DFT results

Within hybrid DFT (HSE06), a (110) film of Ru2AuAl3 (about 11 Å thick (on the ordered crystal's own axes), with In for the outermost Al) is found to have a calculated electronic band gap of 0.00 eV.
InGaAl4N2P4 [Cm] was studied in r2SCANh, where its calculated electronic band gap equals 1.61 eV.
As measured, CrSiTe3 (R-3) has a band gap of 0.4 eV (layered rhombohedral R-3, single crystal, 300 K, UV-visible absorption). CrSiTe3 [R-3] was studied in hybrid DFT (HSE06), where its calculated electronic band gap equals 0.84 eV.
Cs2PtH4 (cesium platinum hydride) [P4_2/mnm] was studied in hybrid DFT (HSE06), where its calculated electronic band gap equals 4.35 eV.